DFT results

crystal	space group	theory	remark	result	experimental value
stibioclaudetite (SbAsO3)	P21/c	HSE	-	calculated E_g (direct) 4.59 eV	-
orthorhombic KSn3As3	No. 62	HSE	-	calculated E_g (direct) 1.11 eV	-
trigonal Te	P3121	HSE	-	calculated E_g (direct) 0.63 eV	band gap 0.33 eV (298 K)
Ga2Te3	Cc	HSE	-	calculated E_g (direct) 1.51 eV	-
monoclinic BiSe2	No. 12	HSE	-	calculated E_g (direct) 1.22 eV; calculated energy gap including spin-orbit interaction 0.65 eV	-
tetragonal Zn2SiSe4	No. 82	HSE	-	calculated E_g (direct) 2.77 eV	-
tetragonal FeAl2O4	No. 141	r2SCAN+U	-	calculated E_g (direct) 2.97 eV	-
monoclinic Be2Si2AsP3	No. 5	HSE	-	calculated E_g (direct) 1.79 eV	-
weberite-type Gd3NbO7	No. 63	HSE	-	calculated E_g (direct) 4.23 eV	-
ilmenite-type ZnGeO3	No. 148	HSE	-	calculated E_g (direct) 4.61 eV	-
triclinic V4Si4O13	No. 2	r2SCAN+U+rVV10	-	calculated E_g (direct) 0.20 eV	-
orthorhombic CsDyCdSe3	No. 63	HSE	4f levels left out	calculated E_g (direct) 3.12 eV	band gap 2.57 eV (single crystal, (010) face)
simmonsite (Na2LiAlF6)	-	HSE	-	calculated E_g (direct) 9.93 eV	-
tetragonal Ag2CuPS4	No. 82	HSE	-	calculated E_g (direct) 2.48 eV	-
monoclinic Tl4TeSe3	No. 15	HSE	-	calculated E_g (direct) 0.67 eV; calculated energy gap including spin-orbit interaction 0.55 eV	-
Sr(SH)I	P21/m	HSE	-	calculated E_g (direct) 4.60 eV	-
trigonal InGeTe3	No. 162	HSE	-	calculated E_g (direct) 1.30 eV; calculated energy gap including spin-orbit interaction 0.77 eV	-
orthorhombic PbHfS3	No. 62	HSE	-	calculated E_g (direct) 2.17 eV	-
Na2CdCl4	Pbam	HSE	-	calculated E_g (direct) 5.18 eV; calculated energy gap including spin-orbit interaction 5.14 eV	-
Cu2MgSiSeS3	Pmn21	HSE	-	calculated E_g (direct) 2.75 eV; calculated energy gap including spin-orbit interaction 2.74 eV	-
alpha-Si3N4	No. 159	HSE	-	calculated E_g (direct) 6.21 eV	optical gap 5.6 eV (powder, diffuse reflectance edge)
rhombohedral Cs2O	No. 166	HSE	-	calculated E_g (direct) 2.13 eV; crystal density 4.14 g/cm^3	smallest direct gap 2.2 eV (powder, 4.2 K, optical absorption), density 4.65 g/cm³ (hexagonal, 298 K)
tetragonal AgAl3As2Te2	No. 115	HSE	-	calculated E_g (direct) 1.63 eV; calculated energy gap including spin-orbit interaction 1.47 eV	-
tetragonal Tm4Si2O7S3	No. 141	HSE	4f levels left out	calculated E_g (direct) 3.66 eV	-
monoclinic Sr9Cu2Zn4O14	No. 12	HSE	-	calculated E_g (direct) 3.67 eV; crystal density 5.19 g/cm^3; decomposition energy (negative if stable) -12 meV atom⁻¹	-
P2-NaCoO2	No. 194	HSE	-	calculated E_g (direct) 4.16 eV	-
cubic MgFeCr4O8	No. 216	HSE	-	calculated E_g (direct) 2.85 eV; crystal density 4.75 g/cm^3; decomposition energy (negative if stable) 1 meV atom⁻¹	-
monoclinic Mg5SeS4	No. 12	HSE	-	calculated E_g (direct) 3.50 eV	-
cubic CaZrF6	-	HSE	-	calculated E_g (direct) 9.26 eV	-
Ba8Sb4H2O	I4/mmm	HSE	-	calculated E_g (direct) 1.18 eV	-
Ca2Hf3O8	C2/m	HSE	-	calculated E_g (direct) 5.98 eV; crystal density 6.71 g/cm^3; decomposition energy (negative if stable) 44 meV atom⁻¹	-
cubic Ni2SiO4	No. 227	HSE	-	calculated E_g (direct) 4.98 eV	-